DFT results

| Formula | Space group | System | Functional | Remark | Result | experiment |
|---|---|---|---|---|---|---|
| Cr2MoVN4 | P-6m2 | - | DFT (r2SCAN) | - | a 2.764 Å; c lattice constant 10.50 Å; theoretical density 7.333 g/cm³; ⟨dNN⟩ 2.054 Å; min. internuclear distance 2.035 Å | - |
| Nb3Ni5Sb5 | C2 | neutral Ni-on-Nb antisite (site 2 of 2), 26-atom cell, from the pure elements | PET-OMat-S (machine-learned potential) | - | formation energy 1.57 eV | - |
| TiCu3Al2 | P63/mmc | neutral Ti vacancy, 48-atom cell | HISS | - | electronic density of states near the Fermi level (within about 0.4 eV) 0.340 states/eV per atom | - |
| Ga2Sc3InN6 | P1 | - | PET-OMat-S (machine-learned potential) | - | heat of formation -0.95 eV per atom | - |
| fcc Cu | - | - | AM05 | - | electronic density of states near the Fermi level (within about 0.4 eV) 0.302 states/eV per atom | - |
| ZnAl3 | - | (110) surface slab, approximately 8 Å thick, {100} in cubic notation, with indium replacing the outermost aluminum | DFT (PBEsol) | - | calculated band gap 0.00 eV | - |
| YWO4 | Cmmm | neutral antisite W on the Y sublattice, periodic cell with 24 atoms | DFT (r2SCAN) | - | electronic density of states near the Fermi level (within about 0.4 eV) 0.402 states/eV per atom | - |
| Sr2MnTeO6 | I4/m | (100) surface, film 8.4 angstroms in thickness | HISS | not the ground state | highest spin magnetic moment among all atomic sites 3.487 μ_B | - |
| TiCrMnAl | F-43m | (110) surface, film 6.3 angstroms in thickness | DFT (LDA) | doubtful: it includes the strain energy of another functional's geometry | surface energy γ 2.73 J m-2 | - |
| SnS2 | R-3m | Te-for-Sn substitution (site 2 of 2), 1 in every 12 substituted | AK13 | - | calculated widest DOS gap near the Fermi level EF 1.252 eV; calculated HOMO-LUMO gap 1.252 eV | undoped SnS2 (hexagonal, P-3m1): band gap 2.3 eV |
| LaY2ScIn4 | R-3m | - | DFT (PBEsol) | - | electronic density of states near the Fermi level (within about 0.4 eV) 0.701 states/eV per atom | - |
| LaTi2Rh2 | I4/mmm | - | AM05 | - | electronic density of states near the Fermi level (within about 0.2 eV) 0.947 states/eV per atom | - |
| Sc3HfCu2 | P4/mmm | - | PET-OMat-S (machine-learned potential) | - | lowest Γ-point phonon frequency excluding acoustic modes (imaginary reported as negative) 77.47 cm⁻¹ | - |
| theta-Al2O3 | - | (100) surface, film 11.5 angstroms in thickness | DFT (LDA) | - | electron affinity χ 2.56 eV | Al2O3 (phase not stated): electron affinity 1.35 eV |
| Ga4Al2N5As | P3m1 | O-for-N substitution (site 5 of 5), 1 in every 15 substituted | DFT (r2SCAN) | - | electronic density of states near the Fermi level (within about 0.4 eV) 0.133 states/eV per atom | - |
| LiO | C2/m | Mg substituting for Li, 1 in 24 | RS-DDH | - | calculated widest DOS gap near the Fermi level EF 5.215 eV; calculated HOMO-LUMO gap 5.215 eV; net spin magnetisation per cell 1 μ_B; highest spin magnetic moment among all atomic sites 0.473 μ_B | undoped LiO (P63/mmc): optical gap 3.0 eV (powder, 295 K, UV/Vis diffuse reflectance) |
| InBr2 | Pnna | - | hybrid DFT (HSE06) | - | calculated band gap 3.49 eV | - |
| VW8 | I4/mmm | (100) surface, film 4.7 angstroms in thickness | r2SCAN+rVV10 | - | electronic density of states near the Fermi level (within about 0.2 eV) 0.801 states/eV per atom | - |
| WMo3S3Se5 | Pm | P-for-S substitution (site 1 of 3), 1 in every 6 substituted | SevenNet-l3i5+D3(BJ) (machine-learned potential) | - | substitutional energy 0.99 eV | - |
| Mn2CoZn | F-43m | (110) surface, film 4.0 angstroms in thickness | hybrid DFT (HSE06) | - | calculated band gap 0.00 eV | - |
| NdAl2Ge2 | P-3m1 | - | DFT (r2SCAN) | - | total magnetic moment per atom 0.72 Bohr magnetons per atom | - |
| A15 Nb3Au | - | Ca-for-Au substitution, 1 in every 8 substituted | DFT (r2SCAN) | - | a 5.245 Å; average distance from the impurity site to the 12 nearest atoms 3.015 Å; volumetric strain based on volume per atom 1.619 % | - |
| Hf2TiS5Se | - | neutral antisite Se on the S sublattice (site 2 of 5) in a sheet, periodic cell with 27 atoms | r2SCAN+D3(BJ)-ATM | - | E_vac − E_VBM 6.23 eV | - |
| VPd3 | P63/mmc | - | r2SCAN+D3(BJ)-ATM | - | electronic density of states near the Fermi level (within about 0.4 eV) 0.772 states/eV per atom; spin polarisation in the vicinity of the Fermi level 54.91 %; highest spin magnetic moment among all atomic sites 1.417 μ_B | - |
| YLuNb2O8 | P2 | neutral vacancy on the Nb sublattice (site 2 of 2), periodic cell with 24 atoms | DFT (PBEsol) | - | net spin magnetisation per cell 5 μ_B; highest spin magnetic moment among all atomic sites 0.857 μ_B | - |
| Ba4CaTe5 | - | (11-20) surface slab, ≈10-Å-thick layer, film plane {110} in the underlying cubic frame | DFT (PBEsol) | - | a 8.340 Å; cell length b 19.89 Å; ⟨dNN⟩ 3.261 Å; vertical distance between the top and bottom atoms 7.417 Å | - |
| TaFe4In | F-43m | neutral In-on-Ta antisite, 24-atom cell | DFT (PBEsol) | - | electronic density of states near the Fermi level (within about 0.4 eV) 0.822 states/eV per atom; spin polarisation in the vicinity of the Fermi level -9.70 %; net spin magnetisation per cell 26.91 μ_B; highest spin magnetic moment among all atomic sites 1.842 μ_B | - |
| MgZrRhIn | F-43m | - | PET-MAD-S 1.6 (machine-learned potential) | - | mean atomic volume 18.1 Å³ per atom | - |
| V2FePt3 | Cmmm | (010) surface, film 11.3 angstroms in thickness | PET-OMat-S (machine-learned potential) | not the ground state | surface energy γ 2.37 J m-2 | - |
| Pt7Sn | Fm-3m | - | r2SCAN+SOC | - | electronic density of states near the Fermi level (within about 0.4 eV) 0.910 states/eV per atom | - |
| Cu2AgTaSSe3 | Cm | - | hybrid DFT (HSE06) | doubtful: it includes the strain energy of another functional's geometry | formation energy referenced to the R3m phases of Ag3TaSSe3 and Cu3TaSSe3 -5.241 meV per atom | - |
| Hf3Zr3NbN8 | R-3m | neutral Hf interstitial, 30-atom cell, from the pure elements | DFT (PBEsol) | - | formation energy -3.52 eV | - |